RhSi (rhodium monosilicide) in Pnma | r²SCAN+rVV10 on rescaled r²SCAN geometries | E_form -0.8 eV atom⁻¹ [observed: RhSi (P213): formation enthalpy = -122.17 kJ/mol, or -0.63312 eV/atom]
Mo2C in Pbcn | r²SCAN | E_form -0.2 eV atom⁻¹ [observed: formation enthalpy = -52.3 kJ/mol (orthorhombic, 298 K)]
RuP in Pnma | rev-vdW-DF2 (remark: not checked against measurements; has imaginary modes) | E_form (from solid Ru and black phosphorus) -0.6 eV atom⁻¹
monoclinic hafnium(IV) oxide in P21/c | r²SCAN+rVV10//rev-vdW-DF2 (remark: not checked against measurements) | E_form -3.9 eV atom⁻¹ [observed: formation enthalpy = -1145 kJ/mol (298 K, Barin thermochemical tables)]
MoOCl3 in P21/c | optB88-vdW//rev-vdW-DF2 (remark: not checked against measurements; has imaginary modes; open d shells are described poorly without a U) | E_form (from solid Mo and O₂ gas and Cl₂ gas) -1.4 eV atom⁻¹
β-platinous iodide | optB88-vdW//rev-vdW-DF2 (remark: not checked against measurements) | E_form (from solid Pt and I₂ gas) -0.4 eV atom⁻¹
VN (vanadium(III) nitride) in P-6m2 | PBEsol on r²SCAN geometries | E_form -1.4 eV atom⁻¹ [observed: VN (Fm-3m): formation enthalpy = -1.14 eV/atom]
MoZn6 in Fm-3m | r²SCAN+rVV10//rev-vdW-DF2 (remark: not checked against measurements) | E_form 0.0 eV atom⁻¹
TiSi (titanium monosilicide) in Pnma | r²SCAN | E_form -0.8 eV atom⁻¹ [observed: TiSi (orthorhombic, Pnma): formation enthalpy = -39.2 kcal/mol]
W2B (tungsten hemiboride) in I4/mcm | RPBE//rev-vdW-DF2 (remark: not checked against measurements) | E_form -0.3 eV atom⁻¹ [observed: formation enthalpy = -66.9 kJ/mol (tetragonal, 298 K)]
Pt2Al in Pnma | r²SCAN+rVV10//rev-vdW-DF2 | E_form -0.9 eV atom⁻¹ [observed: Pt2Al (Pmma): formation enthalpy = -264 kJ/mol (quoted from the de Boer 1988 and Pretorius 1991 compilations)]
TaI5 (tantalum(V) iodide) in Pnma | optB88-vdW//rev-vdW-DF2 (remark: not checked against measurements) | E_form (from solid Ta and I₂ gas) -0.9 eV atom⁻¹
Nb2P5 in Pnma | RPBE//rev-vdW-DF2 (remark: not checked against measurements) | E_form (from solid Nb and black phosphorus) -0.6 eV atom⁻¹
Cr23C6-type Co23B6 | rev-vdW-DF2 (remark: not checked against measurements; a lower electronic state may exist) | E_form -0.1 eV atom⁻¹
V6C5 in P3112 | r²SCAN+rVV10//rev-vdW-DF2 (remark: not checked against measurements) | E_form -0.7 eV atom⁻¹
rock-salt TiC in Fm-3m | r²SCAN+rVV10//rev-vdW-DF2 (remark: not checked against measurements) | E_form -1.0 eV atom⁻¹ [observed: formation enthalpy = -185 kJ/mol (NaCl type, 298 K)]
C15 HfZn2 in Fd-3m | RPBE//rev-vdW-DF2 (remark: not checked against measurements) | E_form -0.2 eV atom⁻¹
Hf7P4 in C2/m | rev-vdW-DF2 (remark: not checked against measurements) | E_form (from solid Hf and black phosphorus) -1.1 eV atom⁻¹
Rh2Zn11 in I-43m | optB88-vdW//rev-vdW-DF2 (remark: not checked against measurements) | E_form -0.2 eV atom⁻¹
Rh3Si4 in Pnma | optB88-vdW//rev-vdW-DF2 | E_form -0.6 eV atom⁻¹
Magnéli phase Ti6O11 | rev-vdW-DF2 (remark: not checked against measurements; has imaginary modes; open d shells are described poorly without a U) | E_form -3.2 eV atom⁻¹ [observed: formation enthalpy = -5248.1 kJ/mol, or -3.1996 eV/atom (298 K)]
B2 nickel monoaluminide in Pm-3m | rev-vdW-DF2 in VASP | E_form -0.7 eV atom⁻¹ [observed: formation enthalpy = -117.6 kJ/mol (298 K)]
Rh7B3 in P63mc | r²SCAN+rVV10//rev-vdW-DF2 (remark: not checked against measurements) | E_form -0.3 eV atom⁻¹
Nb3B2 in P4/mbm | optB88-vdW//rev-vdW-DF2 (remark: not checked against measurements) | E_form -0.6 eV atom⁻¹
B2 RuAl in Pm-3m | RPBE//rev-vdW-DF2 | E_form -0.6 eV atom⁻¹ [observed: formation enthalpy = -120 kJ/mol]
PtBr3 (platinum(III) bromide) in R-3 | r²SCAN+rVV10//rev-vdW-DF2 (remark: not checked against measurements) | E_form (from solid Pt and Br₂ gas) -0.6 eV atom⁻¹
Ru5Si3 in Pbam | optB88-vdW//rev-vdW-DF2 | E_form -0.3 eV atom⁻¹
Ti4P3 in I-43d | r²SCAN+rVV10//rev-vdW-DF2 (remark: not checked against measurements) | E_form (from solid Ti and black phosphorus) -1.3 eV atom⁻¹
rutile-type rhodium(IV) oxide | optB88-vdW//rev-vdW-DF2 (remark: not checked against measurements; open d shells are described poorly without a U) | E_form -1.0 eV atom⁻¹ [observed: formation enthalpy = -244.9 kJ/mol (powder, 298.15 K, solid-state EMF cell)]
AlB2-type tantalum diboride in P6/mmm | rev-vdW-DF2 (remark: not checked against measurements) | E_form -0.7 eV atom⁻¹ [observed: formation enthalpy = -50.2 kcal/mol, or -0.726 eV/atom]
corundum divanadium trioxide | optB88-vdW//rev-vdW-DF2 (remark: not checked against measurements; open d shells are described poorly without a U) | E_form -2.5 eV atom⁻¹ [observed: formation enthalpy = -2.57 eV/atom (298 K)]
Ta4N5 in I4/m | r²SCAN+rVV10//rev-vdW-DF2 (remark: not checked against measurements) | E_form -1.3 eV atom⁻¹